r2SCAN gives ZrNbTi$_2$N$_4$ in Pmm2 a λ$_e$-ph of 0.605 and an electron MFP at room temperature of 3.890 nm. r2SCAN gives theta-Al2O3 in C2/m (-1.5% uniaxial strain along [010], other dimensions held) a strain energy of 2.911 meV atom⁻¹ and an applied uniaxial stress (σ > 0 for tension) of -6.733 GPa. optPBE-vdW gives TiNi$_2$Pt$_2$ in C2/m a mean atomic volume of 13.9 A^3/atom. HSE06 predicts that AgCuIn$_2$SeS$_3$ in P1 has a calculated electronic band gap of 1.21 eV. MACE-MPA-0 (machine-learned potential) gives hexagonal InFeO$_3$ (remark: not the ground state) a mean atomic volume of 12.4 A^3/atom. In experiments on it, the volume is 11.67 Å³/atom (296 K, diffraction). SevenNet-l3i5 (machine-learned potential) predicts that CaRu$_3$B$_2$ in P6/mmm has a Voigt–Reuss–Hill shear modulus of 78.41 GPa, a polycrystalline Young's modulus (Hill) of 210.2 GPa, an elastic stiffness c11 of 287.2 GPa, an elastic stiffness c12 of 185.3 GPa, an elastic stiffness c13 of 162.1 GPa and an elastic stiffness c33 of 394.6 GPa. rVV10 predicts that ZrO$_2$ in R$\bar{3}$m has a calculated E$_g$ (direct) of 3.940 eV. When ZrO2 (monoclinic, P21/c) is measured, the smallest direct gap is 5.3 eV (electron energy loss spectroscopy). HSE06 gives AgPbBr$_3$ in Pm (+2.4% (001) biaxial strain) a calculated electronic band gap of 3.38 eV. r2SCAN gives GeTl$_2$Se$_2$O$_8$ in R$\bar{3}$m (remark: without LO-TO splitting) a maximum zone-center phonon frequency (no LO-TO splitting) of 916 cm^-1. r2SCAN predicts that Hf$_5$Al in Cmmm (remark: without LO-TO splitting) has a maximum zone-center phonon frequency (no LO-TO splitting) of 250 cm^-1. MACE-MPA-0 (machine-learned potential) predicts that Ti$_6$CO$_2$ in P$\bar{3}$1m has a compression modulus of 207 GPa. MACE-MPA-0 (machine-learned potential) gives CsBrF$_2$ in R$\bar{3}$m (biaxially strained by +1.5% in the (0001) plane, cell otherwise fixed) a strain energy of 0.641 meV atom⁻¹ and a mean in-plane stress σ$_∥$ (positive = tensile) of 0.269 GPa. PBEsol predicts that Cs$_3$Rb$_5$S$_4$ in Pm has a mean atomic volume of 36.2 A^3/atom. r2SCAN predicts that Cu$_2$HgSnSTe$_3$ in Cm has a calculated electronic band gap of 0.00 eV. PBEsol gives Sr$_2$La$_2$Ag$_2$SeS$_5$ in Cm a calculated electronic band gap of 0.99 eV. HSE06 predicts that SrH2 in Pnma (on the lattice of CaH2) has a calculated electronic band gap of 4.08 eV. rev-vdW-DF2 gives MnReIr10 in C2/m a calculated electronic band gap of 0.00 eV. HSE06 predicts that SnWS2Te2 in P3m1 (remark: doubtful) has a DOS within ~0.2 eV of E$_F$ of 0.200 states/eV per atom. r2SCAN gives Cs$_3$Rb$_3$H$_3$BrCl$_2$ in Cm a maximum phonon frequency at Γ (simulation cell) of 562.7 cm^-1 and a mixing energy relative to CsRbHCl and CsRbHBr in the R3m structure of 1.339 meV atom⁻¹. r2SCAN gives Mg$_3$BN$_3$ in P4/mmm (uniaxially strained by +2.4% along [001]) a lattice parameter a of 3.073 Å, a c lattice constant of 8.030 Å, a density of 2.753 g/cm³, a nearest-neighbor distance averaged over all atoms of 1.771 Å, a minimum distance from N to its nearest neighbors of 1.345 Å and a maximum first-shell N–neighbour separation r$_{max}$ of 2.173 Å. In experiments on Mg3BN3 (hexagonal, Mg3BN3(I), low-pressure phase, P63/mmc), the density is 2.4 g/cm³ (calculated from lattice parameters). PBEsol predicts that MgScGe2 in P4/mmm has a product of resistivity and electron mean free path in the ab plane of 8.132 10⁻¹⁶ Ω m², a ρ$_0$ × λ (∥ c) of 11.36 10⁻¹⁶ Ω m², a VRH Poisson's ratio of 0.332, a longitudinal wave speed c$_L$ in a polycrystal of 4.826 km/s, a speed of sound (shear waves, polycrystal) of 2.420 km/s and a Debye temperature from elastic wave velocities of 308.1 K. PET-OMat-S (machine-learned potential) predicts that Ti3Mo2Zn in P4/mmm has a lowest optical-branch frequency at the BZ center (negative for an imaginary mode) of 42.25 cm^-1. r2SCAN predicts that Be$_2$CdZnSe$_4$ in Amm2 has a density of 5.005 g/cm³, a nearest-neighbor distance averaged over all atoms of 2.333 Å, a lattice parameter a of 3.864 Å, a unit cell dimension b of 7.760 Å, a c lattice constant of 11.32 Å and a mean Be-site bond distance (CN = 4) of 2.284 Å. r2SCAN+rVV10 gives MoMn$_2$O$_6$ in P$\bar{3}$1m a net magnetic moment μ of 0.88 μB/atom.